PBEsol gives MoPd3 (space group Pmm2) a Hill-averaged Poisson ratio of 0.358, a polycrystalline longitudinal sound velocity of 5.314 km s⁻¹, a transverse wave speed cT in a polycrystalline solid of 2.501 km s⁻¹ and an elastic Debye temperature θD of 342.8 K.
When MgS (Fm-3m) is measured, the volume is 17.61 Å³/atom (diffraction). LDA gives MgS (space group P63mc) an atomic volume of 22 Å³/atom.